Computed values

PET-OMAD-S (machine-learned potential) run on Ga2AlBAs4 in P3m1, -1.5% uniaxial strain along [1-100] finished: energy relative to the unstrained cell = 1.521 meV/atom, uniaxial stress, positive in tension = -1.594 GPa
DFT-PBE run on Hg4KAs3 in P4/mmm finished: density = 8.182 g/cm³, mean distance to the nearest neighbour = 2.885 Å, mean distance from the K site to its 16 nearest neighbours = 3.741 Å
PBE+D3(BJ) run on antimony selenide (Sb2Se3) in Pnma, -0.75% isotropic strain within the (100) plane finished: volume = 26 Å³ per atom [observed: unstrained Sb2Se3 (Pnma): volume 26.92 Å³/atom (diffraction)]
DFT-PBE run on half-Heusler MnCuSb (remark: not the ground state) finished: volume = 19 Å³ per atom
GFN1-xTB (tight binding) run on niobium diselenide (NbSe2), 2D sheet (remark: without LO-TO splitting) finished: highest zone-center phonon frequency = 266 cm⁻¹
SevenNet-0 (machine-learned potential) run on antifluorite magnesium stannide finished: bulk modulus = 37 GPa [observed: bulk modulus 41.3 GPa (single crystal, from measured single-crystal elastic constants)]
DFT (r2SCAN) run on FeRbSe2O8 in P321 finished: largest spin moment on one atom = 4.170 μB
DFT-PBE run on NbTaO5 in Pmm2, -1% [001] uniaxial strain finished: longest distance from O to its first shell of neighbours = 2.148 Å, mean transverse strain = 0.455 %
DFT-PBE run on V2AgLaO6 in P4/mmm, at a pressure of 8 GPa finished: calculated band gap = 0.0 eV
DFT-PBEsol run on C3Si2 in R3m, +1% biaxial strain in the (0001) plane finished: calculated smallest direct gap = 1.485 eV
DFT-PBE run on CsCuH4SO5 in Cm finished: volume = 14 Å³ per atom
r2SCAN+D3(BJ) run on Pt2ThGe2 in P4/nmm, -1% isotropic strain within the (001) plane finished: volume = 19 Å³ per atom
PET-OMat-S (machine-learned potential) run on lithium aluminum disulfide (LiAlS2) in P3m1 finished: formation energy = -1.2 eV per atom
DFT-PBE run on In2MgSiO6 in P-6m2 (remark: doubtful) finished: hole mass (harmonic mean over directions) = 9.181 m_e
DFT-PBE run on TiCaAsBr in Pmm2 finished: net magnetic moment = 0.5 μB per atom
hybrid DFT (HSE06) run on LiAsSe2 in C2/m, starting from the C2/m structure finished: calculated band gap = 0.3 eV [observed: LiAsSe2 (Cc): optical gap 1.06 eV (at an unstated temperature)]
MACE-MPA-0 (machine-learned potential) run on TiZrN2 in P4/mmm finished: energy relative to the C2/m structure = 19.79 meV/atom
DFT-PBEsol run on Mn2SrBaO6 in P63/mmc, (0001)-plane biaxial strain: +3%, cell clamped out of plane (remark: not the ground state) finished: largest spin moment on one atom = 2.670 μB, mean in-plane stress, positive in tension = 8.223 GPa
HSE06@PBE run on Al4AsPSb2 in Pmm2, Pm ordering, 62% unlike pairs finished: calculated band gap = 1.2 eV
GLLB-SC run on SnZrBa2O6 in Fm-3m finished: calculated smallest direct gap = 6.387 eV [observed: BaZr0.5Sn0.5O3 (alloy, Pm-3m): band gap 4.2 eV (UV-vis diffuse reflectance at room temperature)]
DFT-PBE run on zinc-blende ZnS in F-43m, -2.4% uniaxial strain along [110] finished: static dielectric constant = 9 [observed: unstrained ZnS (F-43m): static permittivity 8.9 (300 K, oscillator fit to infrared reflectivity)]
Stillinger-Weber (force field) run on Mo3S4Te2, sheet, +0.8% uniaxial strain along a shortest lattice vector finished: energy relative to the unstrained cell = 0.474 meV/atom, uniaxial stress, positive in tension = 0.615 N/m
PET-MAD-S 1.6 (machine-learned potential) run on TaNbP2 in Imm2 finished: shear modulus (Hill average) = 97.95 GPa, Young's modulus (Hill average) = 246.6 GPa, Poisson's ratio (Hill average) = 0.259, longitudinal speed of sound in a polycrystal = 5.850 km/s, transverse speed of sound in a polycrystal = 3.337 km/s, elastic Debye temperature = 439.6 K
DFT (r2SCAN) run on GaTaSi2 in R3m, at 8 GPa finished: density of states within about 0.2 eV of the Fermi level = 0.496 states/eV per atom, mean Fermi velocity = 4.173 10⁵ m/s
DFT (r2SCAN) run on Mg2BaP2 in P-3m1, (0001)-plane biaxial strain: +2.25%, cell clamped out of plane finished: mean electron effective mass = 0.40 electron masses
rigid-ion Morse (force field) run on Zr2Ba3O7 in I4/mmm finished: volume = 16 Å³ per atom
MACE-MPA-0+D3(BJ) (machine-learned potential) run on BiSbSe3 in R3m finished: volume = 27 Å³ per atom
GFN1-xTB (tight binding) run on SnSi2Ge3 in P3m1, +0.5% biaxial strain in the (0001) plane finished: volume = 25 Å³ per atom
DFT-PBEsol run on platinum monogermanide (PtGe) in P63/mmc finished: volume = 17 Å³ per atom [observed: PtGe (Pnma): volume 16.08 Å³/atom (diffraction)]
DFT-PBE run on Ni3W4 in Fmm2 finished: density = 15.47 g/cm³, mean distance to the nearest neighbour = 2.537 Å, lattice constant a = 3.381 Å, lattice constant b = 4.141 Å, lattice constant c = 27.94 Å, mean distance from the Ni site to its 14 nearest neighbours = 2.761 Å
DFT-PBEsol run on molybdenum phosphide (MoP) in P63/mmc finished: formation energy = -0.1 eV per atom
vdW-DF-cx run on AlIn2P3 in P-3m1 finished: density of states within about 0.2 eV of the Fermi level = 0.502 states/eV per atom